DFT results

At the LDA level, hexagonal BaNiIn (P-6m2, #187) shows a volume of 26 Å³ per atom. According to rMS-RPBEl, TiNbPd2 (P4/mmm) has a volume of 16 Å³ per atom. According to PBEsol, hexagonal LaPtSn (P-6m2, #187) (biaxially strained by -3.6% in the (11-20) plane) has a volume of 23 Å³ per atom. When unstrained LaPtSn (Pnma) is measured, the volume is 23.63 Å³/atom (diffraction). At the TM level, monoclinic Fr4SeS5 (Cm, #8) shows a volume of 35 Å³ per atom. According to r2SCAN-L, AuCuGa (P3m1) has a volume of 15 Å³ per atom. According to r2SCAN, Sc2GeSi2 (P4/mbm) has a volume of 18 Å³ per atom. At the PBEsol level, c-BP shows a volume of 12 Å³ per atom. As measured, it has a volume of 11.77 Å³/atom (diffraction). At the r2SCAN level, orthorhombic Ag2CdSnS2Se2 (Fmm2, #42) shows a volume of 26 Å³ per atom. At the HSE06 level, monoclinic CsRbK2Br4 (P2/m, #10) shows a volume of 41 Å³ per atom. According to PBEsol, tetragonal SrCa4Mg (P4/mmm, #123) has a volume of 39 Å³ per atom. At the HSEsol level, β-HgS (F-43m, #216) (-1% strain applied along the [001] axis) shows a volume of 25 Å³ per atom. Measurements on unstrained HgS (F-43m) find a volume of 25.05 Å³/atom (diffraction). According to OFR2, tetragonal Hf3Zn2In (P4/mmm, #123) (+0.5% strain applied along the [001] axis) has a volume of 18 Å³ per atom. According to r2SCAN+D3(BJ), monoclinic CoPO4 (C2/m, #12) has a volume of 9 Å³ per atom. At the PBEsol level, tetragonal Ag2Pd3Zn (P4/mmm, #123) shows a volume of 15 Å³ per atom. According to r2SCAN, orthorhombic Pb2HfTiO6 (Imm2, #44) has a volume of 14 Å³ per atom. At the PET-OMat-S (machine-learned potential) level, B1 CdS (biaxially strained by -1% in the (001) plane) shows a volume of 21 Å³ per atom. In experiments on unstrained CdS (F-43m), the volume is 24.81 Å³/atom (diffraction). At the HSE06 level, tetragonal V8SiGe3 (P422, #89) shows a volume of 14 Å³ per atom. At the LDA level, tetragonal YScRuAg (P4mm, #99) shows a volume of 19 Å³ per atom. At the HSE06 level, monoclinic AlIn3Ge2S2 (C2, #5) shows a volume of 26 Å³ per atom. At the LDA level, trigonal LiInS2 (P3m1, #156) shows a volume of 20 Å³ per atom. In the lab, LiInS2 (Pna21) shows a volume of 22.43 Å³/atom (diffraction). At the SevenNet-0+D3(BJ) (machine-learned potential) level, trigonal LiInRuH6 (P312, #149) shows a volume of 10 Å³ per atom. At the PET-OMAD-S (machine-learned potential) level, monoclinic RuGe2 (C2/m, #12) shows a volume of 15 Å³ per atom. At the r2SCAN+rVV10 level, tetragonal CuO (P4_2/mmc, #131) (biaxially strained by +3% in the (100) plane) shows a volume of 11 Å³ per atom. In the lab, unstrained CuO (C2/c) shows a volume of 9.85 Å³/atom (diffraction). At the r2SCAN+SOC level, tetragonal CaGa6 (P4/mmm, #123) shows a volume of 20 Å³ per atom.